Simulation summary

DFT (r2SCAN) predicts that FeMn₅Ni₈Pt₂ [P1̄] (-3% biaxial strain in the (001) plane) has a magnetic moment per atom of 1.77 μ_B/atom. DFT (r2SCAN) predicts that Fe4MnPd3 [P4/mmm] has a magnetic moment per atom of 2.11 μ_B/atom. WC predicts that Co₃Ni [P6̄m2] (-0.5% biaxial strain in the (0001) plane) has a magnetic moment per atom of 1.38 μ_B/atom. DFT (r2SCAN) predicts that Fe2Mn3Pt2Ni [Amm2] has a magnetic moment per atom of 2.11 μ_B/atom. rev-vdW-DF2+U+SOC predicts that Co₂GdGe₂ [I4/mmm] (on the lattice of NpCo2Ge2) has a magnetic moment per atom of 1.43 μ_B/atom. DFT (PBEsol) gives FeTl3 [P42/mnm] a magnetic moment per atom of 0.53 μ_B/atom. DFT (r2SCAN) gives UFe4Si4 [I4/m] (remark: not the ground state) a magnetic moment per atom of 0.22 μ_B/atom. DFT (LDA) gives Co₂O₆Sc [P3̄1m] a magnetic moment per atom of 0.33 μ_B/atom. DFT (PBEsol) predicts that Cs2MnCl4 [I4/mmm] (remark: not the ground state) has a magnetic moment per atom of 0.71 μ_B/atom. When CoRh2Sn (I4/mmm) is measured, the saturation moment per atom is 0.61 μB. MVS predicts that CoRh₂Sn [I4/mmm] has a magnetic moment per atom of 0.66 μ_B/atom. DFT (LDA) predicts that Cd₂NiO₃ [P3̄m1] (spins tetrahedral) has a magnetic moment per atom of 0.00 μ_B/atom. TM gives CrPbRh₂ [I4/mmm] (+2% biaxial strain in the (001) plane) a magnetic moment per atom of 0.00 μ_B/atom. PBEsol+SOC gives PuSi₂ (plutonium disilicide) [P6/mmm] (remark: not the ground state) a magnetic moment per atom of 1.49 μ_B/atom. r2SCAN+D3(BJ) predicts that MoS₈TaVZr [Pmm2] (remark: doubtful) has a magnetic moment per atom of 0.09 μ_B/atom. rSCAN gives AuLiMn [I4mm] (on the lattice of MnAuAg) a magnetic moment per atom of 1.40 μ_B/atom. hybrid DFT (HSE06) gives CuMn₇N₂ [P4/mmm] (remark: doubtful: the cells may be in different spin or electronic states, so their differences needn't come from the stated change) a magnetic moment per atom of 0.66 μ_B/atom. DFT (r2SCAN) gives MgFePd6 [I4mm] a magnetic moment per atom of 0.61 μ_B/atom. HSE12s gives ZrPt5Co2 [I4/mmm] (spins ferromagnetic) a magnetic moment per atom of 0.70 μ_B/atom. B1WC gives FeIKO₆ [P312] (at 5 GPa) a magnetic moment per atom of 0.22 μ_B/atom. OFR2 gives Mn2AlB2 MAB phase [Cmmm] (spins up-up-down) a magnetic moment per atom of 0.13 μ_B/atom. DFT (PBEsol) gives BaYCrNiO5 [P4mm] a magnetic moment per atom of 0.28 μ_B/atom. DFT (PBEsol) predicts that CoCuF₆Rh [P312] (spins parallel) has a magnetic moment per atom of 0.33 μ_B/atom. hybrid DFT (HSE06) gives MnPPd [P6̄2m] (remark: not the ground state) a magnetic moment per atom of 1.36 μ_B/atom. MS0 predicts that MnB4 [Pnnm] (+3% biaxial strain in the (100) plane) has a magnetic moment per atom of 0.13 μ_B/atom. vdW-DF-cx gives VS (vanadium(II) sulfide) [P6₃mc] a magnetic moment per atom of 1.46 μ_B/atom. DFT (PBEsol) gives Cu₆MnMo [P6̄m2] (remark: not the ground state) a magnetic moment per atom of 0.49 μ_B/atom. LDA (VWN) gives TiMn2Ga [Fm-3m] (remark: doubtful) a magnetic moment per atom of 0.75 μ_B/atom. DFT (PBEsol) predicts that CoRh₃Ru₄ [Pm] (+0.8% biaxial strain in the (001) plane) has a magnetic moment per atom of 0.21 μ_B/atom. DFT (PBEsol) gives ordered CrTa₀.₅Nb₀.₅C₂ [Imma] (Imma order with 46% unlike pairs) a magnetic moment per atom of 0.33 μ_B/atom. M05-2X predicts that CeRbTe₂ [R3̄m] has a magnetic moment per atom of 0.25 μ_B/atom. DFT (r2SCAN) predicts that As₂CoO₆ [P3̄1m] has a magnetic moment per atom of 0.33 μ_B/atom. DFT (LDA) gives wurtzite manganese monotelluride (remark: not the ground state) a magnetic moment per atom of 2.44 μ_B/atom.